Simulation summary

Task: estimate the rSCAN result for In3Ga2AsSb4 [R3m] (uniaxial strain ε = -0.75% along [0001]).
Answer: calculated electronic band gap 0.00 eV

Task: estimate the GGA-PBEsol result for CuMoO4-III [P-1] (-4.5% (010) biaxial strain) (remark: not the ground state).
Answer: calculated electronic band gap 0.00 eV

Task: estimate the GGA-PBEsol result for BaCaBiSbO6 [R3].
Answer: calculated electronic band gap 2.17 eV

Q: What does r²SCAN give for Mg2GeO4 [Cmc21] (with the lattice vectors of Mg2SiO4)?
A: The calculated electronic band gap is 4.96 eV.
Measurements on Mg2GeO4 (spinel, Fd-3m) find an optical gap of 5.1 eV (film, spectroscopic ellipsometry).

Q: What does r²SCAN give for CaMg2Se3 [Immm]?
A: The calculated electronic band gap is 2.94 eV.

Task: estimate the HSE result for Sc3In2Al2N7 [R-3m] (+1% (0001) biaxial strain).
Answer: calculated electronic band gap 1.79 eV

Q: What does evGW0@PBEsol give for CdY2SiO6 [R-3]?
A: The calculated electronic band gap is 5.33 eV.

Task: estimate the PBEsol+SOC result for Co2Pt3Cu [P4/mmm].
Answer: calculated electronic band gap 0.00 eV

Q: What does r2SCAN+SOC give for Sr2PdCu [R3m] (-3% biaxial (11-20) strain at constant perpendicular cell length)?
A: The calculated electronic band gap is 0.00 eV.

Task: estimate the evGW@r2SCAN result for α-SnSe (uniaxial strain ε = -1.6% along [100]).
Answer: calculated electronic band gap 1.02 eV
When unstrained SnSe (Pnma) is measured, the band gap is 0.9 eV (indirect).

Task: estimate the LAK result for CGe3 [P-4m2].
Answer: calculated electronic band gap 0.00 eV

Task: estimate the M06-SX result for GaIn4N5 [Imm2].
Answer: calculated electronic band gap 0.98 eV
Experimentally, Ga0.2In0.8N (alloy, P63mc) has a band gap of 0.98 eV (film, 10 K, photoluminescence).

Task: estimate the GGA-PBEsol result for Al3InS6 [Cm].
Answer: calculated electronic band gap 2.24 eV

Q: What does HSEsol+SOC give for WAg2Ni [Pmmm]?
A: The calculated electronic band gap is 0.00 eV.

Task: estimate the PBEsol+D3(BJ) result for orthorhombic CuGeO3 (-1.5% [010] uniaxial strain, lateral dimensions fixed) (remark: not the ground state).
Answer: calculated electronic band gap 0.00 eV
In experiments on unstrained CuGeO3 (orthorhombic chain germanate, Pmma), the band gap is 3.5 eV (optical absorption).

Q: What does B1WC give for In2GaAl2Sb5 [R3m] (external pressure of 1 GPa)?
A: The calculated electronic band gap is 0.68 eV.

Task: estimate the GGA-PBEsol result for HfCuCd [P4/nmm].
Answer: calculated electronic band gap 0.00 eV

Task: estimate the PBE0 result for LiFeF4 [Cmmm].
Answer: calculated electronic band gap 5.38 eV

Task: estimate the HSE result for Ti3Co2Ga [P4/mmm].
Answer: calculated electronic band gap 0.00 eV

Q: What does r2SCAN+D3(BJ) give for Y3B2 [R-3m]?
A: The calculated electronic band gap is 0.00 eV.

Q: What does HSE give for Zn2Cd4SeTe5 [P3m1]?
A: The calculated electronic band gap is 1.38 eV.

Task: estimate the r²SCAN result for In5GaAl2O12 [P1].
Answer: calculated electronic band gap 2.49 eV

Q: What does GGA-PBEsol give for Ti4RuPd [P4/mmm] (-2% biaxial strain in the (001) plane)?
A: The calculated electronic band gap is 0.00 eV.

Task: estimate the r2SCAN+rVV10 result for R-phase BiFeO3 (+2% (10-10) biaxial strain).
Answer: calculated electronic band gap 1.94 eV

Task: estimate the HSE result for MgSc2Ga [P4/mmm].
Answer: calculated electronic band gap 0.00 eV

Task: estimate the HSE result for NbTi3N4 [Pmmm].
Answer: calculated electronic band gap 0.00 eV

Task: estimate the r²SCAN result for B2AsSb [P-4m2].
Answer: calculated electronic band gap 0.95 eV

Q: What does HSE give for fluorite-type PtIn2 (applied [110]–[001] shear of +1.5%)?
A: The calculated electronic band gap is 0.00 eV.

Task: estimate the HSE12 result for CdZn2SeS2 [Cc].
Answer: calculated electronic band gap 2.78 eV

Task: estimate the PBEsol+D3(BJ) result for MgSe [R3m].
Answer: calculated electronic band gap 2.68 eV
Measurements on MgSe (zincblende, F-43m) find a band gap of 4.0 eV.

Q: What does HSE give for La2Pt2SbAs [C2/m]?
A: The calculated electronic band gap is 0.00 eV.

Q: What does DD-r2SCANH give for SeOCl2 [P21/m]?
A: The calculated electronic band gap is 5.42 eV.